## kesterite Na2ZnSnS4
HSEsol results
calculated energy gap: 3.13 eV
measured: band gap = 3.1 eV (tetragonal)

## BaHfTe3 [Pnma]
HSE results
calculated energy gap: 0.37 eV

## Ca3BiO3I3 [P2_1/m]
HSE results
calculated energy gap: 4.69 eV

## BaPt [P6_3/mmc]
GGA-PBE results
calculated energy gap: 0.00 eV

## cobalt mononitride [F-43m]
HSE results
calculated energy gap: 0.00 eV

## Mn2RuPt9 [P-3m1]
r²SCAN results
calculated energy gap: 0.00 eV

## GdZn2In [Pmma]
HSE results
calculated energy gap: 0.00 eV

## LiLu2NbO6 [P2_1/c]
HSE results
calculated energy gap: 5.16 eV

## NaSr2TcO6 [P21/c]
GW (G0W0 from r²SCAN) results
calculated energy gap: 3.02 eV

## Rb2C2 [P-62m]
HSE results
calculated energy gap: 4.65 eV

## α-lead tin tetrafluoride
optB86b-vdW results
calculated energy gap: 3.43 eV
measured: PbSnF4 (fluorite, Fm-3m): band gap = 3.5 eV (quenched to room temperature)

## Li2MgSnSe4 [Pmn21]
HSE results
calculated energy gap: 2.64 eV
measured: band gap = 2.62 eV (orthorhombic diamond-like, powder, 300 K, UV-vis-NIR diffuse reflectance)

## Cs5Pr3Te7 [P2/m]
GGA-PBE results
remark: 4f levels left out
calculated energy gap: 0.39 eV

## selenium disulphide [C2]
r²SCAN+rVV10 results
calculated energy gap: 1.74 eV

## Na2LiPO4 [Pc]
DD-r²SCANH results
calculated energy gap: 9.25 eV

## Na2Be(CO3)2 [C2]
PBE0 results
calculated energy gap: 6.97 eV

## LiNbWO6 [P-421m]
HSE results
calculated energy gap: 3.96 eV

## CsRb2Ag3P2 [R-3m]
HSEsol results
calculated energy gap: 1.92 eV

## BaBeSiO4 [P6_3]
G0W0 with spin-orbit coupling results
calculated energy gap: 7.56 eV

## Cr2SbAsO6 [Pmc21]
HSE results
calculated energy gap: 2.50 eV

## Nb3P7 [Cm]
r²SCAN results
calculated energy gap: 0.00 eV

## RbGaF3 [Fm-3m]
HSE results
calculated energy gap: 5.00 eV

## Li2Ag4O3 [C2/m]
HSE results
calculated energy gap: 2.04 eV

## Na2Mn2OS2 [I4/mmm]
r²SCAN+rVV10 results
calculated energy gap: 1.46 eV

## LuAlSe3 [Pnma]
HSE results
calculated energy gap: 2.99 eV

## AgAlSi2P4 [I-42m]
HSE results
calculated energy gap: 1.37 eV

## Li3PO2F4 [I-42m]
HSE results
calculated energy gap: 7.97 eV

## K2SrSn4 [Cmcm]
r²SCAN results
calculated energy gap: 0.77 eV

## LiTl2AlF6 [Fm-3m]
DD-r²SCANH with spin-orbit coupling results
calculated energy gap: 6.78 eV

## Si3AsP2 [P-62m]
HSE results
calculated energy gap: 1.48 eV

## CdGaAlTe4 [Pc]
HSE results
calculated energy gap: 2.11 eV

## Rb5Te2Br [R3m]
HSE results
calculated energy gap: 2.50 eV